MgSi2B12 [#36] by DFT (r2SCAN) => formation energy -0.11 eV per atom
InTe [Fm-3m] by DFT (r2SCAN) => V/N 30.2 Å3/atom; vs measured: volume 29.22 Å³/atom (diffraction)
BeHgSi2As4 [#82] by G0W0@r2SCAN (with r2SCAN's spin-orbit coupling added) => calculated direct QP gap minus fundamental QP gap (G_0W_0, SOC included) 0.25 eV
GeNb6O16 [#2] by DFT (r2SCAN) => B0 114 GPa